DFT results

Within GGA-PBE, rock-salt NbC [Fm-3m] is found to have a compression modulus of 302 GPa. Experiment gives it a bulk modulus of 300 GPa (ultrasonic).

tetragonal FeV2O4 was studied in r²SCAN, where its volumetric mass density equals 5.01 g/cm^3, its energy above the convex hull of competing phases equals 0 meV/atom and its DOS at the Fermi level equals 0.48 per eV per atom. When FeV2O4 (spinel, Fd-3m) is measured, the density is 4.89 g/cm³ (X-ray density).

Within r²SCAN+D4, AgPaSe3 [R-3, rhombohedral] is found to have an E_f of -1.09 eV atom⁻¹.

ordered Cs0.75Na0.25Pb [Cmcm, orthorhombic] was studied in r²SCAN, where its atomic volume equals 45.3 Å3/atom. Experiment gives Cs0.75Na0.25Pb (Cmcm) a volume of 43.46 Å³/atom (diffraction).

Within GGA-PBE, Fe3Ga [Pm-3n, cubic] is found to have an atomic volume of 12.2 Å3/atom. Experimentally, Fe3Ga (Pm-3m) has a volume of 12.45 Å³/atom (diffraction).

Na4CoO4 [P-1, triclinic] was studied in r²SCAN, where its maximum on-site magnetic moment equals 2.95 Bohr magnetons, its saturation magnetisation μ_0M_s equals 0.00 T and its magnetic energy difference ΔE = E_other − E_FM (lowest-energy other order) equals -10 meV per magnetic atom.

Sr2WO5 [C2/m, monoclinic] was studied in r²SCAN, where its reaction energy for O2 evolution equals 7.62 eV per molecule and its first-stage gravimetric O2 release capacity equals 3.6 %.

Within GGA-PBE, CsMgP [P6_3/mmc, hexagonal] is found to have a volumetric mass density of 3.16 g/cm^3, an energy above the convex hull of competing phases of 150 meV/atom and a cohesive energy of 2.39 eV atom⁻¹.